Calculated properties

Q: What does r2SCAN+rVV10 give for In2PtSr (#63)?
A: The elongation of the equilibrium morphology is 1.01, the flatness of the equilibrium crystal habit is 1.11, the Wulff area fraction of the main facet family is 30 %, the surface energy weighted by Wulff facet area fractions is 0.985 J m⁻², the E_f of a 5 nm nanoparticle is -0.605 eV per atom and the Wulff crystal sphericity is 0.95.

Q: What does DFT (r2SCAN) give for Al2Zn3Ag4 (#2)?
A: The elastic shear modulus is 44 GPa and the E is 116 GPa.

Q: What does DFT (r2SCAN) give for TiZnAl2 (P4/mmm)?
A: The ρ is 4.62 g/cc, the decomposition energy ΔE_d (compound minus competing phases) is -13 meV per atom, the atomization energy per atom is 3.76 eV per atom and the DOS at the Fermi level is 0.30 per eV per atom.

Task: estimate the DFT (r2SCAN) result for ZrLa2O5 (#15) (NM calculation).
Answer: volume per atom 15.3 A^3/atom

Task: estimate the DFT (r2SCAN) result for the (112) face of Ga2PdBaGe (#107) (remark: on the Ge side of (112), O next to Ba, H to Ge).
Answer: dissociative adsorption barrier of gas-phase H2O (r2SCAN) 0.08 eV, DFT-r2SCAN reaction barrier for H2O dissociation from the adsorbed molecular precursor 0.92 eV and r2SCAN TS energy for H2O dissociation relative to the gas-phase molecule and clean surface 0.083 eV

Q: What does DFT (r2SCAN) give for W31Rb (#225) (NM calculation)?
A: The volume per atom is 16.1 A^3/atom.

Task: estimate the hybrid DFT (HSE06) result for Ag2SiS3 (#14).
Answer: theoretical smallest direct gap 2.71 eV

Q: What does DFT (r2SCAN) give for Ti35Mg (#187)?
A: The net spin moment is 0.00 μB per atom.

Q: What does HSE06+MBD-FI (on r2SCAN+U+rVV10's structures) give for MnGe2I6 (#162) (scheme: MBD-FI, parts: layers)?
A: The HSE06+MBD-FI exfoliation energy is 9.27 meV Å⁻².

Task: estimate the DFT (LDA) result for Bi5HgSr8 (#82).
Answer: ρ 6.67 g/cc, decomposition energy ΔE_d (compound minus competing phases) 33 meV per atom and DOS at the Fermi level 0.67 per eV per atom

Task: estimate the r2SCAN+rVV10 result for ReB26N27 (Cm).
Answer: theoretical energy band gap 0.86 eV

Task: estimate the an optimally tuned hybrid (PBE-based) result for TaTlBr3Cl3 (#160).
Answer: tuned short-range Fock exchange fraction α 40.1 % and second central moment of the Wannier function used in the tuning procedure 1.80 Å²

Task: estimate the DFT (r2SCAN) result for Ga4Fe9LaC (#140).
Answer: ΔE_f -0.18 eV per atom

Q: What does r2SCAN+rVV10 give for BeCu2GeSe4 (#82)?
A: The theoretical energy band gap is 0.64 eV.

Task: estimate the the study of doping limits (r2SCAN, against HSE06's band edges) result for scheelite-type VLuO4 (#88).
Answer: depth of the n-type pinning level below the bottom of the conduction band -0.40 eV and p-type Fermi-level pinning energy above the valence-band maximum 1.22 eV

Q: What does r2SCAN+rVV10 give for TlPrS2 (R-3m) (remark: 4f moments left out)?
A: The net spin moment is 0.00 μB per atom.

Q: What does r2SCAN+rVV10 give for CsDyCdSe3 (Cmcm)?
A: The bulk modulus B is 28 GPa.

Q: What does DFT (PBEsol) give for GaZr3Te3 (P21/m)?
A: The ΔE_f is -0.80 eV per atom.

Task: estimate the DFT (r2SCAN) result for the (110) surface of ZrFe2SiC (Cmcm).
Answer: surface formation energy 2.54 J m⁻²

Experimentally, CsI3 (Pnma) has a band gap of 1.79 eV (single crystal).
Task: estimate the G0W0 with spin-orbit coupling result for CsI3 (#62).
Answer: theoretical energy band gap 3.40 eV

Q: What does DFT (r2SCAN) give for the (100) face of CuZr4Ge (#124)?
A: The work function φ is 3.60 eV.

Q: What does DFT (r2SCAN) give for the (10-1) surface of Sr2YTaO6 (P21/c)?
A: The surface formation energy is 1.26 J m⁻².

Q: What does a search for surface states (r2SCAN) give for Sn2TiO6 (#136)?
A: The theoretical extent of unoccupied surface states into the band gap is 0.25 eV, the theoretical band gap narrowing due to occupied surface states is 0.40 eV and the theoretical total extent of surface states into the band gap is 0.64 eV.

Q: What does r2SCAN+rVV10 give for NbTl3Se4 (#217)?
A: The elongation of the equilibrium morphology is 1, the flatness of the equilibrium crystal habit is 1, the Wulff area fraction of the main facet family is 89 %, the surface energy weighted by Wulff facet area fractions is 0.263 J m⁻², the E_f of a 5 nm nanoparticle is -0.612 eV per atom and the Wulff crystal sphericity is 0.93.

Q: What does DFT (r2SCAN) give for the (111) face of Pd2Zr4N (#227) (remark: on the Zr3N side of (111), with the saddle 0.97 eV below the gas)?
A: The dissociative adsorption barrier of gas-phase H2O (r2SCAN) is 0.00 eV.

Q: What does DD-r2SCANH with spin-orbit coupling give for CuYSrS3 (#62)?
A: The offset of the lowest direct gap above the band gap computed with DD-r²SCANH is 0.00 eV.

Task: estimate the DFT (r2SCAN) result for the (100) face of pyrite CoS2.
Answer: surface formation energy 0.52 J m⁻²

Q: What does rev-vdW-DF2 give for Bi4Sb2Se3 (#164)?
A: The ΔE_f is -0.16 eV per atom.

Task: estimate the DFT (r2SCAN) result for Y15FeGe16O56 (Cm) (remark: the magnetic order is undecided).
Answer: site magnetic moment (max.) 3.78 μ_B and saturation magnetic polarisation J_s 0.06 T

Q: What does DFT (r2SCAN) give for Fe9Nb2Zr (#156)?
A: The net spin moment is 1.69 μB per atom.

Q: What does DFT (r2SCAN) give for cubic ScN?
A: The net spin moment is 0.00 μB per atom.

Task: estimate the r2SCAN+rVV10 result for ZrGe2O6 (#60).
Answer: bulk modulus B 237 GPa